1. wurtzite-derived Mg2PN3, Sb-for-Mg substitution, 12.5% Sb doping: WC (remark: doubtful) calculated largest eigenvalue gap in the neighborhood of the Fermi level 0.791 eV; vs expt.: undoped Mg2PN3 (Cmc21): band gap 5.3 eV (powder, N K-edge X-ray emission and absorption spectroscopy)
2. CaInN (P4/nmm), (110) slab, 10.2-Å-thick slab: DFT-r2SCAN E_vac − EF 3.53 eV
3. ordered Hf0.5Ti1.5P (I4mm), neutral Hf vacancy, 30-atom host supercell, chemical potentials taken from the elemental phases: DFT-PBEsol energy of formation 3.84 eV
4. SrPt2GaAl (I-4m2), (100) slab, 8.4-Å-thick slab: DFT-HSE06 E_vac − EF 3.54 eV
5. cubic antiperovskite Ca3SiO, neutral Si vacancy, supercell of 40 atoms: DFT-PBEsol (remark: doubtful: the cell isn't fully relaxed) total magnetization of the cell 0.065 μB, highest spin magnetic moment among all atomic sites 0.001 μB
6. Mo6Ni7 (R-3m): HSEsol N(E) within ~0.4 eV of EF 0.785 states/eV per atom
7. Nb4VRu (Cmmm): PET-OMAD-S (machine-learned potential) arithmetic mean of the Voigt and Reuss shear moduli 55.25 GPa, E_Hill 150.3 GPa, maximum phonon frequency at Γ (simulation cell) 252.2 cm-1, mixing enthalpy with respect to Cmmm Nb5Ru and Cmmm V5Ru 46.23 meV/atom, ν_VRH 0.360, polycrystalline P-wave velocity 5.279 km/s
8. Mn8Si (I4/mmm), (110) slab, 5.2-Å-thick slab: DFT-PBEsol (remark: doubtful) N(E) within ~0.2 eV of EF 1.263 states/eV per atom, spin polarization near the Fermi level 2.73 %, highest spin magnetic moment among all atomic sites 2.800 μB